Within DFT-HSE06, LaYO₂F₂ [R3m, #160] is found to have a calculated lowest direct bandgap of 6.15 eV, a density of 5.69 g/cm3 and a formation energy ΔE_cp relative to the most competing phases of 35 meV per atom.
Within DFT-HSE06, YSc₃O₆ [Ia-3, #206] is found to have a calculated lowest direct bandgap of 5.47 eV.
In experiments on CaAl2S4 (Fddd), the band gap is 4.63 eV (single crystal, 300 K, optical energy gap). Within DFT-HSE06, calcium thioaluminate [Pnma, #62] is found to have a calculated lowest direct bandgap of 3.89 eV.
Mg₂InAsTe₂ [P6₃mc, #186] was studied in DFT-HSE06, where its calculated lowest direct bandgap equals 1.99 eV and its calculated E_g (with SOC) equals 1.79 eV.
Within DFT-HSE06, TaCu₃Po₃Se [Pma2, #28] is found to have a calculated lowest direct bandgap of 1.46 eV and a calculated E_g (with SOC) of 1.15 eV.
MgCd₃O₄ [R-3m, #166] was studied in DFT-HSE06, where its calculated lowest direct bandgap equals 1.78 eV and its calculated E_g (with SOC) equals 1.69 eV.
Sn8W8O33 [P1] was studied in r²SCAN+U, where its calculated lowest direct bandgap equals 1.66 eV.
TlLa₂O₂ [I4/mmm, #139] was studied in DFT-HSE06, where its calculated lowest direct bandgap equals 0.34 eV.